Computed values

SrHSeI [P6_3mc] by r2SCAN+rVV10 → cell volume per atom 31.3 Å^3/atom
AlWO4 [C2/m] by r2SCANh → cell volume per atom 9.8 Å^3/atom; vs measured: volume = 9.78 Å³/atom (diffraction)
ordered In0.5Al0.5SiO3 [P-1] by r2SCAN → cell volume per atom 15.8 Å^3/atom
Zr5In3Al [P63/mcm] by r2SCAN → cell volume per atom 21.8 Å^3/atom
Cu2SiH2S4 [C2] by HSEsol → cell volume per atom 15.5 Å^3/atom
LiReMn2H6 [Fm-3m] by r2SCAN → cell volume per atom 8.0 Å^3/atom
IrSCl3 [P2_1] by r2SCAN+rVV10 → cell volume per atom 24.2 Å^3/atom
Au6In2Ga [P-62m] by r2SCAN → cell volume per atom 18.4 Å^3/atom
MnSiF6 [Pnn2] by r2SCAN+U → cell volume per atom 12.2 Å^3/atom
downeyite (SeO2) by r2SCAN → cell volume per atom 15.2 Å^3/atom; vs measured: volume = 14.65 Å³/atom (173 K, diffraction)
NaMnO2 [I41/amd] by HSE06 → cell volume per atom 10.6 Å^3/atom; vs measured: NaMnO2 (C2/m): volume = 10.70 Å³/atom (diffraction)
TaTc [Pm-3m] by r2SCAN+rVV10 → cell volume per atom 15.8 Å^3/atom; vs measured: volume = 15.96 Å³/atom (diffraction)
stannite Cu2ZnGeS4 [I-42m] by HSE06 → cell volume per atom 18.9 Å^3/atom
scheelite RbIO4 by PBE → cell volume per atom 20.7 Å^3/atom; vs measured: volume = 19.04 Å³/atom (diffraction)
Fe2SiO5 [I4_1/amd] by r2SCAN+U → cell volume per atom 11.3 Å^3/atom
KPtAs [P6_3/mmc], no spin by r2SCAN → cell volume per atom 26.0 Å^3/atom
RhIrAl2 [Fm-3m] by r2SCAN → cell volume per atom 13.3 Å^3/atom
Ba5PdCdPb [Fmmm] by r2SCAN → cell volume per atom 41.2 Å^3/atom
Ba2NiTaO6 [R-3m] by r2SCAN → cell volume per atom 13.9 Å^3/atom
Li4Y3Al7 [Immm] by PBE → cell volume per atom 19.4 Å^3/atom
CaNi4Pt4Al4 [I4/mmm] by PBE → cell volume per atom 14.9 Å^3/atom
ScNbCo4 [F-43m] by PBEsol → cell volume per atom 12.4 Å^3/atom
CrOsO4 [P2_12_12] by r2SCAN+U → cell volume per atom 10.2 Å^3/atom
Re2Ni3Ge [P-3m1] by r2SCAN → cell volume per atom 12.6 Å^3/atom